DFT results

In experiments on Nb3Ir (Pm-3n), a = 5.135 Å (experimental value quoted from ICSD 640833). At the rVV10 level, intermetallic Nb3Ir in Pm-3n, #223 shows a unit-cell parameter a of 5.205 Å.